Computed values

1. ZrGa3 (I4/mmm), (100) surface, 7.8 Å film: PBE+D2 (remark: doubtful: it includes the strain energy of another functional's geometry) surface energy 1.89 J/m2
2. cubic ordered Ta₀.₅Nb₀.₅Co₂ (#216), neutral antisite tantalum on the cobalt sublattice (TaCo), 24-atom cell, from the pure elements: PET-OMat-S (machine-learned potential) formation energy 0.74 eV
3. Sb4Se3Te3 (C2/m): SevenNet-l3i5+D3(BJ) (machine-learned potential) bulk modulus 34 GPa
4. hexagonal ordered TiSi₀.₅Ge₀.₅(010) surface (#187), 7.0 Å film: DFT-PBEsol surface energy 1.71 J/m2
5. beta-MoGe₂: MS2 density of states within about 0.4 eV of the Fermi level 0.225 states/eV per atom
6. t-Te, substitutional bismuth atom (BiTe), 1 in 27: r²SCAN+rVV10 theoretical gap between filled and empty levels 0.000 eV
7. monoclinic ordered Hf₀.₅Ti₀.₅S₂ (#15), 2D slab, 1 layer: PBE+D3(BJ) ionization potential 6.02 eV
8. alpha-GeSe (Pnma), sheet, 4 layers: LAK ionization potential 4.67 eV [observed: GeSe (orthorhombic layered, Pnma): ionisation energy 5.48 eV (XPS)]
9. 3R-NbS₂, 2D slab, 5 layers: DFT (LDA) density of states within about 0.2 eV of the Fermi level 0.919 states/eV per atom
10. purple plague (Al₂Au), (111) surface, 17.3 Å film: DFT (LDA) (remark: doubtful: it includes the strain energy of another functional's geometry) surface energy 1.26 J/m2
11. trigonal HfSeTe (#156): PBE+D3(BJ) lattice constant a 3.792 Å, lattice constant c 6.363 Å, density 8.069 g/cm³, mean distance to the nearest neighbour 2.734 Å, mean spacing of the layers 6.363 Å
12. tetragonal CaSc₂CO₂(100) surface (#139), 5.9 Å film: DFT-PBE work function 2.53 eV
13. Cd3Hg3Se5Te (P3m1): DFT-PBEsol shear modulus (Hill average) 13.90 GPa, Young's modulus (Hill average) 38.12 GPa, elastic constant C11 69.01 GPa, elastic constant C12 43.14 GPa, elastic constant C13 35.28 GPa
14. In2AlAsSb2 (P3m1), (11-20) surface, 4.5 Å film: DFT-PBE electron affinity 3.70 eV
15. orthorhombic ordered Ge₀.₅Si₀.₅O₂(100) surface (#65), 15.3 Å film: DFT-PBE surface energy 1.00 J/m2
16. trigonal BaGa₂H₂ (#164): AM05 density of states within about 0.4 eV of the Fermi level 0.071 states/eV per atom
17. ilmenite-type ZnGeO₃: DFT-PBEsol theoretical smallest direct gap 2.534 eV
18. monoclinic Pb₇S₆Se (#12): DFT-PBE lowest optical phonon at the zone centre (negative if imaginary) 29.88 cm⁻¹
19. Na₂SO₄-V, chlorine-for-oxygen substitution (ClO), 1 in 16: DFT-PBEsol substitution energy 3.06 eV
20. willemite-II Si₃N₄, neutral missing nitrogen atom (VN), 28-atom cell, Si-rich: PBEsol+D3(BJ) (remark: doubtful: it includes the strain energy of another functional's geometry) formation energy 3.43 eV
21. monoclinic AlB₃N₄ (#6), neutral missing nitrogen atom (VN) (site 1 of 4), 32-atom cell: rev-vdW-DF2 net spin moment of the cell 0.999 μB, largest spin moment on one atom 0.124 μB
22. Li2BiNbO6 (R-3), (11-20) surface, 7.7 Å film: HSE06@PBE theoretical smallest direct gap 2.654 eV
23. hexagonal TiCrN₂ (#174): RPBE density of states within about 0.4 eV of the Fermi level 0.414 states/eV per atom, spin polarisation near the Fermi level 13.11 %, largest spin moment on one atom 0.296 μB
24. orthorhombic TiNbO₄(100) surface (#65), 9.9 Å film: vdW-DF-cx surface energy 1.20 J/m2